monoclinic NaLi$_{2}$Y$_{3}$S$_{6}$ in #12
functional: PBEsol
bulk modulus K: 50 GPa

vacancy-ordered double perovskite cesium hexachlorotungstate(IV)
functional: PBEsol
bulk modulus K: 12 GPa

orthorhombic distrontium germanide in #62
functional: PBEsol
bulk modulus K: 30 GPa

hexagonal W$_{2}$NbC$_{3}$ in #187
functional: PBEsol
bulk modulus K: 363 GPa

CaScSiH in P-6m2
functional: PET-MAD-S 1.6 (machine-learned potential)
bulk modulus K: 58 GPa

cubic Mo$_{6}$SiGe in #200
functional: PBEsol
bulk modulus K: 263 GPa

rock-salt AgCl in Fm-3m
functional: PBE
bulk modulus K: 43 GPa
experiment: bulk modulus 44 GPa

B2 YAg
functional: PET-OMAD-S (machine-learned potential)
bulk modulus K: 68 GPa
experiment: bulk modulus 70.1 GPa (single crystal, from measured single-crystal elastic constants)

TiLi2Al in Fm-3m
functional: r²SCAN
bulk modulus K: 62 GPa

tetragonal TaCo$_{2}$Al in #123
functional: PBEsol
bulk modulus K: 217 GPa

CsYTe2 in R-3m
functional: LDA
bulk modulus K: 33 GPa

clausthalite (lead monoselenide)
functional: LDA
bulk modulus K: 59 GPa
experiment: bulk modulus 48.5 GPa